Hf2ZrTiO8 (Pm), +3% uniaxial strain along [001], other dimensions held | PBEsol | avg. NN distance r$_{NN}$ 1.948 Å | minimum distance from Ti to its nearest neighbors 1.815 Å | longest Ti–X distance (X = first-shell neighbor) 2.022 Å
zirconium indium boride Zr$_{2}$InB (#166) | HSE06 | density of states N(E) averaged over approximately E$_{F}$ ± 0.2 eV 0.425 states/eV per atom | average Fermi velocity 5.743 10⁵ m/s
C$_{2}$H$_{8}$MgN$_{2}$O$_{4}$S$_{2}$ (#14) | HSE06+D3 | minimum distance from O to its nearest neighbors 0.974 Å | longest O–X distance (X = first-shell neighbor) 0.981 Å
intermetallic FeGa$_{5}$ (#140) | PBEsol | magnetization M 0.12 μB per atom
intermetallic Ta$_{3}$W$_{13}$ (#38), at 10 GPa | EAM (force field) | V/N 15.6 Å3/atom
intermetallic MnNi$_{5}$Ga$_{6}$ (#71), -1% biaxial strain parallel to (001) | PET-OMat-S (machine-learned potential) (remark: not the ground state) | V/N 12.3 Å3/atom
LuInSc$_{2}$Tl$_{4}$Se$_{8}$ (#12) | SevenNet-l3i5 (machine-learned potential) | V/N 27.5 Å3/atom
ordered CsCaP$_{0.5}$As$_{0.5}$ (#99), in the Cs$_{2}$Sr$_{2}$PAs lattice | r²SCAN | bulk modulus B 13 GPa
hafnium zirconium niobium selenide HfZr$_{2}$NbSe$_{8}$ (#10) | r2SCAN+rVV10 | theoretical energy band gap 0.00 eV
TaV2C2 (R-3m), -0.8% biaxial strain in the (11-20) plane | PBEsol+DMFT | largest lasting magnetic moment of any d shell in the paramagnetic regime 0.141 Bohr magnetons | largest instantaneous d-electron local moment 1.773 Bohr magnetons | effective mass enhancement 1.202
HfTiCSi (#160) | r²SCAN | ρ 7.729 g cm⁻³ | avg. NN distance r$_{NN}$ 2.316 Å | lattice parameter a 3.183 Å | unit cell dimension c 19.57 Å | mean bond length between the Ti site and its 3 nearest neighbours 2.163 Å
Ge$_{2}$N$_{2}$O (#36), ε_[100] = +1.5%, uniaxial | HSE06 | V/N 14.0 Å3/atom [observed: unstrained Ge2N2O (Cmc21): volume 13.68 Å³/atom (diffraction)]
intermetallic Nb$_{6}$MnMg (#200) | OFR2 | V/N 16.8 Å3/atom
Mg$_{3}$ZnCd$_{2}$S$_{4}$Se$_{2}$ (#1) | PBEsol+U | electron effective mass m* 0.19 m₀
Cs$_{3}$SbO$_{4}$ (#44) | PBEsol+D3 | electron effective mass m* 0.40 m₀
SrBiFeSnO6 (R3) | r²SCAN (remark: not the ground state; doubtful) | orientationally averaged effective hole mass (harmonic average) 1.267 m₀
HgCr2O4 (I41/amd), -2% biaxial strain in the (100) plane | PBEsol | V/N 11.3 Å3/atom [observed: unstrained HgCr2O4 (Fd-3m): volume 11.53 Å³/atom (293 K, diffraction)]
intermetallic CoIrPt$_{4}$Al$_{8}$ (#12) | r²SCAN | minimum distance from Co to its nearest neighbors 2.558 Å | longest Co–X distance (X = first-shell neighbor) 2.942 Å
intermetallic Hf$_{3}$Rh$_{5}$ (#55) | PBEsol | Debye temperature (elastic) 308.9 K
MgSc$_{2}$SiO$_{6}$ (#148) | r2SCAN+rVV10 | V/N 9.7 Å3/atom
ordered NaZnAs$_{0.5}$P$_{0.5}$ (#115) | r²SCAN | electron effective mass m* 0.06 m₀
YScSe (P4/nmm), +1.6% biaxial strain in the (001) plane | PBEsol | density of states N(E) averaged over approximately E$_{F}$ ± 0.2 eV 0.828 states/eV per atom | E$_{strained}$ − E$_{unstrained}$ 5.246 meV per atom | mean biaxial stress (tension positive) 2.529 GPa
BaAl4O7 (C2/c) | MACE-MPA-0 (machine-learned potential) | VRH shear modulus G 45.95 GPa | Young's modulus (Voigt–Reuss–Hill average) 118.7 GPa | Poisson's ratio (Hill) 0.291 | longitudinal sound velocity v$_{l}$ (polycrystalline) 6.718 km s⁻¹ | isotropic aggregate V$_{S}$ 3.647 km s⁻¹ | Debye temperature (elastic) 499.0 K
lead tin mercury sulfide Pb$_{3}$SnHgS$_{5}$ (#160) | HSE12 | theoretical smallest valence-to-conduction band gap at the same k-point 0.980 eV
magnesium zinc oxide Mg$_{2}$ZnO$_{3}$ (#139), -1% biaxial strain parallel to (100) | PBEsol | static dielectric constant ε$_{0}$ 13.1
CrAl (Fd-3m), +3% biaxial strain in the (110) plane | HSE06 | magnetization M 0.00 μB per atom
HPC-bismuth trioxide | M08-HX | theoretical smallest valence-to-conduction band gap at the same k-point 5.387 eV [observed: Bi2O3 (β, tetragonal, P-421c): band gap 2.58 eV]
intermetallic Sc$_{3}$Ni (#63), (001) biaxial strain, ε$_{∥}$ = -4.5%, ε$_{⊥}$ = 0 | PBEsol | density of states N(E) averaged over approximately E$_{F}$ ± 0.2 eV 1.364 states/eV per atom | E$_{strained}$ − E$_{unstrained}$ 45.55 meV per atom | mean biaxial stress (tension positive) -8.757 GPa
rutile plumbic oxide, applied [001]–[110] shear of +1.5% | MS1 | E$_{strained}$ − E$_{unstrained}$ 0.421 meV per atom | stress in shear 0.607 GPa
Lu2InSi2 (Immm) | PET-OMat-S (machine-learned potential) | V/N 20.8 Å3/atom
In4N2PSb (Amm2) | PET-MAD-S 1.6 (machine-learned potential) | bulk modulus B 80 GPa
C$_{2}$H$_{6}$O$_{6}$ (#14), at 6 GPa | vdW-DF-cx | V/N 6.8 Å3/atom [observed: C2H6O6 (P21/c) at ambient pressure: volume 8.83 Å³/atom (diffraction)]